compound; symmetry; system; functional; remark; result; measured
Y3Sc3RhPbSi; P-6; -3.6% biaxial strain in the (0001) plane; r2SCAN; -; "lattice parameter along the a axis 7.422 Å; c-axis length 4.398 Å; theoretical density 5.856 g/cc; ⟨d_NN⟩ 2.916 Å; shortest bond length from Sc to its first coordination sphere 2.810 Å; maximum distance from Sc to its first-shell neighbors 3.555 Å"; -
MnNiZn6 intermetallic; I4/mmm; at 12 GPa; PBEsol; -; "lattice parameter along the a axis 5.134 Å; c-axis length 7.163 Å; theoretical density 8.897 g/cc; ⟨d_NN⟩ 2.550 Å"; -
Y2Fe3Al; R-3m; -; r2SCAN; -; "lattice parameter along the a axis 5.299 Å; c-axis length 12.94 Å; theoretical density 5.895 g/cc; ⟨d_NN⟩ 2.794 Å"; -
tantalum niobium vanadium nitride TaNb2VN4; Pmm2; at 9 GPa; r2SCAN; -; "lattice parameter along the a axis 2.883 Å; unit-cell edge length b 5.615 Å; c-axis length 4.974 Å; theoretical density 9.770 g/cc; ⟨d_NN⟩ 2.152 Å; shortest bond length from Ta to its first coordination sphere 2.145 Å"; -
Pb4SSe2Te; C2/m; +0.75% biaxial strain in the (001) plane; r2SCAN; -; "lattice parameter along the a axis 14.71 Å; unit-cell edge length b 4.429 Å; c-axis length 7.543 Å; theoretical density 7.859 g/cc; ⟨d_NN⟩ 3.079 Å; shortest bond length from S to its first coordination sphere 3.042 Å"; -
Pb4Sn3Se2Te5; R3m; -; PBEsol; -; "lattice parameter along the a axis 4.439 Å; c-axis length 76.11 Å; theoretical density 7.596 g/cc; ⟨d_NN⟩ 3.111 Å"; -
barium copper phosphide BaCu4P2; R-3m; -2% biaxial strain in the (0001) plane; r2SCAN; -; "lattice parameter along the a axis 3.982 Å; c-axis length 24.77 Å; theoretical density 6.641 g/cc; ⟨d_NN⟩ 2.462 Å; shortest bond length from P to its first coordination sphere 2.314 Å; maximum distance from P to its first-shell neighbors 2.631 Å"; -
C7H3F2N; P21/m; at 4 GPa; r2SCAN+D3(BJ); -; "lattice parameter along the a axis 3.415 Å; unit-cell edge length b 7.259 Å; c-axis length 9.850 Å; theoretical density 1.892 g/cc; ⟨d_NN⟩ 1.193 Å; shortest bond length from N to its first coordination sphere 1.155 Å"; -
hafnium niobium oxide HfNb3O8; R-3m; +2% biaxial strain in the (0001) plane; r2SCAN; -; "lattice parameter along the a axis 3.658 Å; c-axis length 32.56 Å; theoretical density 7.728 g/cc; ⟨d_NN⟩ 2.105 Å; shortest bond length from Hf to its first coordination sphere 2.141 Å; maximum distance from Hf to its first-shell neighbors 2.222 Å"; -
C7H10O5; P21; -; r2SCAN+D3(BJ); -; "lattice parameter along the a axis 5.167 Å; c-axis length 9.621 Å; theoretical density 1.514 g/cc; ⟨d_NN⟩ 1.144 Å; angle between the a and c axes of the conventional cell 93.65 °; shortest bond length from O to its first coordination sphere 0.988 Å"; -
Ru2Co3Ni; Pm; at 4.5 GPa; r2SCAN; -; "lattice parameter along the a axis 6.022 Å; unit-cell edge length b 2.582 Å; c-axis length 9.259 Å; theoretical density 10.44 g/cc; ⟨d_NN⟩ 2.467 Å; shortest bond length from Ni to its first coordination sphere 2.446 Å"; -
In4Ga2Te3Se3; P3m1; -; HSE06+D3; -; "lattice parameter along the a axis 4.093 Å; c-axis length 25.97 Å; theoretical density 5.369 g/cc; ⟨d_NN⟩ 2.658 Å; shortest bond length from In to its first coordination sphere 2.614 Å; maximum distance from In to its first-shell neighbors 2.792 Å"; -
scandium chromium oxide ScCrO4; I41/amd; no spin; r2SCAN; -; "lattice parameter along the a axis 6.789 Å; c-axis length 6.089 Å; theoretical density 3.809 g/cc; ⟨d_NN⟩ 1.771 Å"; -
Nb2Co2GeSi; Pmc21; at 16 GPa; r2SCAN; -; "lattice parameter along the a axis 3.600 Å; unit-cell edge length b 6.923 Å; c-axis length 6.131 Å; theoretical density 8.789 g/cc; ⟨d_NN⟩ 2.359 Å; shortest bond length from Nb to its first coordination sphere 2.575 Å"; -
barium osmium fluoride BaOsF6; R-3m; -; PBEsol; -; "lattice parameter along the a axis 7.484 Å; c-axis length 7.218 Å; theoretical density 6.282 g/cc; ⟨d_NN⟩ 2.050 Å"; -
manganese copper germanide Mn2Cu3Ge; P63/mmc; -; r2SCAN; not the ground state; "lattice parameter along the a axis 4.915 Å; c-axis length 7.757 Å; theoretical density 7.634 g/cc; ⟨d_NN⟩ 2.520 Å"; -
Ir3Fe3Ni intermetallic; Cmcm; -; r2SCAN; doubtful; "lattice parameter along the a axis 3.859 Å; unit-cell edge length b 23.97 Å; c-axis length 3.880 Å; theoretical density 14.86 g/cc; ⟨d_NN⟩ 2.527 Å"; -
palladium platinum silicide PdPt3Si4; P-1; -3% uniaxial strain along [100]; r2SCAN; -; "lattice parameter along the a axis 6.445 Å; unit-cell edge length b 6.689 Å; c-axis length 7.009 Å; theoretical density 11.25 g/cc; ⟨d_NN⟩ 2.412 Å; shortest bond length from Pt to its first coordination sphere 2.398 Å"; -
magnesium copper arsenide Mg3Cu3As4; P-43m; -; r2SCAN; -; "lattice parameter along the a axis 5.821 Å; theoretical density 4.741 g/cc; ⟨d_NN⟩ 2.496 Å"; -
Ba2ZnBi2; Ibam; +2.4% uniaxial strain along [010]; HSE06; -; "lattice parameter along the a axis 7.315 Å; unit-cell edge length b 14.80 Å; c-axis length 7.120 Å; theoretical density 6.531 g/cc; ⟨d_NN⟩ 3.093 Å; shortest bond length from Ba to its first coordination sphere 3.425 Å"; Ba2ZnBi2 (Ibam): a = 7.28, b = 14.325, c = 7.089 Å (200 K, diffraction, on the paper's own axes)
Cs2LiNF6; Fm-3m; at 6 GPa; HSE06; -; "lattice parameter along the a axis 8.175 Å; theoretical density 4.872 g/cc; ⟨d_NN⟩ 2.076 Å; shortest bond length from N to its first coordination sphere 1.813 Å; maximum distance from N to its first-shell neighbors 1.813 Å; volume change -10.70 %"; -
CH4N2Se; P4/nmm; at 2 GPa; HSE06+D3; -; "lattice parameter along the a axis 5.368 Å; c-axis length 6.206 Å; theoretical density 2.284 g/cc; ⟨d_NN⟩ 1.157 Å; shortest bond length from N to its first coordination sphere 1.029 Å; maximum distance from N to its first-shell neighbors 1.182 Å"; -
cesium rubidium osmium oxide CsRbOsO4; I-4; -; r2SCAN; -; "lattice parameter along the a axis 6.713 Å; c-axis length 8.349 Å; theoretical density 4.172 g/cc; ⟨d_NN⟩ 2.109 Å"; -
cobalt titanium silicide Co6TiSi4; P-6m2; at 2 GPa; r2SCAN; -; "lattice parameter along the a axis 6.436 Å; c-axis length 3.461 Å; theoretical density 6.873 g/cc; ⟨d_NN⟩ 2.267 Å; shortest bond length from Co to its first coordination sphere 2.205 Å; maximum distance from Co to its first-shell neighbors 2.826 Å"; -